Q: What does GGA-PBEsol give for Cu₂S₃Sn in Cc (+2% biaxial (001) strain at constant perpendicular cell length)?
A: The E_strain is 8.071 meV atom⁻¹ and the average in-plane normal stress (+ tensile, − compressive) is 3.361 GPa.

Task: estimate the GFN1-xTB (tight binding) result for NbMoS2Se2 in R3m.
Answer: atomic volume 17.7 A^3/atom

Q: What does rev-vdW-DF2 give for AlAu₆GaH₁₂ in R-3m (P = 2 GPa)?
A: The ΔV/V0 is -10.86 %.

Task: estimate the DFT-LDA result for Cd₃Se₂SnTe₂ in P4mm (remark: doubtful: it includes the strain energy of another functional's geometry).
Answer: E_f -0.32 eV atom⁻¹

Q: What does r2SCAN meta-GGA give for IrCuAl4 in Cmmm?
A: The density of states within about 0.2 eV of the Fermi energy is 0.336 states/eV per atom.

Q: What does GGA-PBE give for B2 LiMg?
A: The C44 is 28.81 GPa, the isotropic Poisson ratio (VRH) is 0.237, the speed of sound (longitudinal, polycrystalline) is 6.124 km/s, the transverse elastic wave velocity in the polycrystal is 3.597 km/s and the Debye temperature from elastic wave velocities is 436.6 K.

Task: estimate the PBE+D3(BJ) result for antifluorite Li₂S in Fm-3m.
Answer: atomic volume 14.4 A^3/atom
Experiment gives Li2S (Fm-3m) a volume of 15.62 Å³/atom (diffraction).

Task: estimate the GGA-PBE result for AsNaSTe in Pmm2.
Answer: density of states within about 0.4 eV of the Fermi energy 0.316 states/eV per atom

Q: What does GGA-PBE give for Ge₄SSnTe₄ in R3m (remark: doubtful)?
A: The orientationally averaged effective hole mass (harmonic average) is 0.176 m_0.

Q: What does GGA-PBEsol give for InGa2Al3Sb6 in Cm?
A: The atomic volume is 29.9 A^3/atom.

Task: estimate the CHGNet 0.3.0 (machine-learned potential) result for dhcp Mg in P6₃/mmc.
Answer: lowest optical-branch frequency at the BZ center (negative for an imaginary mode) 59.56 1/cm

Q: What does GFN1-xTB (tight binding) give for cubic AsGa?
A: The atomic volume is 24.1 A^3/atom.
Measurements on AsGa (F-43m) find a volume of 22.59 Å³/atom (diffraction).